Simulation summary

compound	symmetry	case	method	remark	result	measured
Rb2KCu3Bi2	#166	-	PBEsol	-	vt (polycrystal) 1.134 km s⁻¹; elastic Debye temperature θD 121.3 K	-
WCo4NiSi9	R3m	-1.2% uniaxial strain along [1-100]	r2SCAN+rVV10	-	average DOS within approximately ±0.4 eV of the Fermi level 0.308 states/eV per atom	-
ordered CdSe0.25S0.25Te0.5	#82	-	AM05	-	calculated band-gap energy 0.71 eV	-
Sn2GeSi	R3m	-	BEEF-vdW	-	calculated band-gap energy 0.00 eV	-
Ca3Au2Hg2Sb4	#164	-	r2SCAN	-	lattice parameter a 4.678 Å; c 15.81 Å; calculated density 7.774 g/cm3; average nearest-neighbor distance 2.914 Å	-
PtSnSe3	#1	P1-ordered	MACE-MPA-0 (machine-learned potential)	doubtful: it includes the strain energy of another functional's geometry	heat of formation -0.19 eV atom⁻¹	-
FeSi2	#64	+3% biaxial strain parallel to (100)	PBEsol0	-	volume 12.4 A^3/atom	unstrained FeSi2 (Cmce): volume = 12.54 Å³/atom (diffraction)
HfSe2	#194	-	rev-vdW-DF2	-	volume 24.8 A^3/atom	-
C22H12N2O2S	#2	pressure: 1 GPa	HSE06+D3(BJ)	doubtful	reciprocal of the direction-averaged inverse hole effective mass 5.334 m_e	-
B20 CoSi	-	-1% uniaxial strain parallel to [111]	PBEsol	-	volume 10.5 A^3/atom	-
Ta4MoRuC2N4	#8	+1% biaxial strain parallel to (001)	AM05	-	volume 11.3 A^3/atom	-
PuO	#166	-	TM	-	max. atomic spin moment ms 4.839 μB	-
ZrSn3Te8	#8	-	LDA	doubtful: it includes the strain energy of another functional's geometry	heat of formation -0.26 eV atom⁻¹	-
C5H8NO3PS	#14	pressure: 3 GPa	LDA	-	reciprocal of the direction-averaged inverse hole effective mass 3.490 m_e	-
Pd3Au2AgIn2	R3m	-	r2SCAN	-	average DOS within approximately ±0.2 eV of the Fermi level 0.336 states/eV per atom	-
AlB2N3	#8	pressure: 1.5 GPa	rev-vdW-DF2	doubtful	reciprocal of the direction-averaged inverse hole effective mass 1.090 m_e	-
Co4Ni5In	#123	-	r2SCAN	-	calculated band-gap energy 0.00 eV	-
K4InBrCl4	#8	-1.2% biaxial strain parallel to (001)	AM05	doubtful	average electron effective mass 0.61 m_e	-
GeI3	R-3	-	r2SCAN	-	calculated band-gap energy 2.28 eV	-
LaGa2	#191	[1-100] axis strained by +2%, remaining dimensions unchanged	HSE06	-	lowest ω_opt(Γ) (< 0 if imaginary) 59.62 cm⁻¹	-
ScHfLuTi5	#38	-	PBEsol	-	volume 19.2 A^3/atom	-
Ag8Ni	I4/mmm	-	EAM (force field)	-	bulk modulus 112 GPa	-
Na2PtF6	P-3m1	-	PET-MAD-S 1.6 (machine-learned potential)	doubtful: the cell is unstable against strain in DFT	stiffness matrix element C11 85.19 GPa; stiffness matrix element C12 31.74 GPa; stiffness matrix element C13 24.96 GPa; stiffness matrix element C33 50.47 GPa; stiffness matrix element C44 -8.72 GPa	-
MgZnMo2N4	P-3m1	-3.6% uniaxial strain along [0001]	r2SCAN	-	calculated band-gap energy 0.66 eV	-